{"compound": "Bi1 Sb1 Sn1 Te4", "space_group": "R3m, rhombohedral", "system": "Zr substituting for Bi (ZrBi), substitution level 1/4", "method": "rev-vdW-DF2", "computed widest gap near the Fermi level [eV]": 0.557, "computed gap between filled and empty levels [eV]": 0.000}
{"compound": "LiInTe2", "space_group": "P3m1", "system": "neutral In-on-Te antisite (next to 3 In and 1 Li), 36-atom cell", "method": "LAK", "computed widest gap near the Fermi level [eV]": 0.546, "computed gap between filled and empty levels [eV]": 0.000, "lab value": "undoped LiInTe2 (chalcopyrite, I-42d): band gap = 1.46 eV"}
{"compound": "CuPt-ordered InGaP2", "space_group": "R3m", "method": "MS2", "computed widest gap near the Fermi level [eV]": 0.980, "computed gap between filled and empty levels [eV]": 0.980, "lab value": "band gap = 1.8 eV (CuPt-ordered, 298 K, approximate, spontaneously ordered sample)"}
{"compound": "Ag2LiCl2Br", "space_group": "P3m1", "method": "B3LYP", "computed widest gap near the Fermi level [eV]": 3.538, "computed gap between filled and empty levels [eV]": 3.538}
{"compound": "rutile GeO2", "space_group": "P42/mnm", "method": "r2SCAN", "computed widest gap near the Fermi level [eV]": 2.209, "computed gap between filled and empty levels [eV]": 2.209, "lab value": "band gap = 4.68 eV (rutile, 10 K, optical absorption)"}
{"compound": "Cu7 In1 O4", "space_group": "C2/m, monoclinic", "method": "r2SCAN", "computed widest gap near the Fermi level [eV]": 0.506, "computed gap between filled and empty levels [eV]": 0.506}
{"compound": "orthorhombic SiSe2", "space_group": "Ibam, orthorhombic", "method": "PBE+D4", "computed widest gap near the Fermi level [eV]": 1.679, "computed gap between filled and empty levels [eV]": 1.679, "lab value": "SiSe2 (phase not stated): band gap = 2.4 eV"}
{"compound": "Al4 Ga1 P5", "space_group": "Cm, monoclinic", "system": "neutral P vacancy (VP) (site 2 of 5), cell size N_atoms = 30", "method": "PBEsol", "computed widest gap near the Fermi level [eV]": 1.002, "computed gap between filled and empty levels [eV]": 0.000}
{"compound": "As2 K2 Sn1", "space_group": "C2/c, monoclinic", "method": "HSE06", "computed widest gap near the Fermi level [eV]": 1.645, "computed gap between filled and empty levels [eV]": 1.645}
{"compound": "As1 I2 Sr2 Tl1", "space_group": "P-6m2, hexagonal", "system": "at a (0001) biaxial strain of +0.75%, indices referred to the ordered structure's axes", "method": "LAK", "computed widest gap near the Fermi level [eV]": 0.333, "computed gap between filled and empty levels [eV]": 0.333}
{"compound": "InGa2P2As", "space_group": "Imm2", "method": "PBE+D3", "computed widest gap near the Fermi level [eV]": 0.785, "computed gap between filled and empty levels [eV]": 0.785}
{"compound": "Gd3 La1 O6", "space_group": "Pm, monoclinic", "system": "As substituting for O (AsO) (site 1 of 6), substitution level 1/18", "method": "HSE06", "computed widest gap near the Fermi level [eV]": 2.252, "computed gap between filled and empty levels [eV]": 1.388, "net spin moment of the cell [μB]": 64, "largest spin moment on one atom [μB]": 6.883}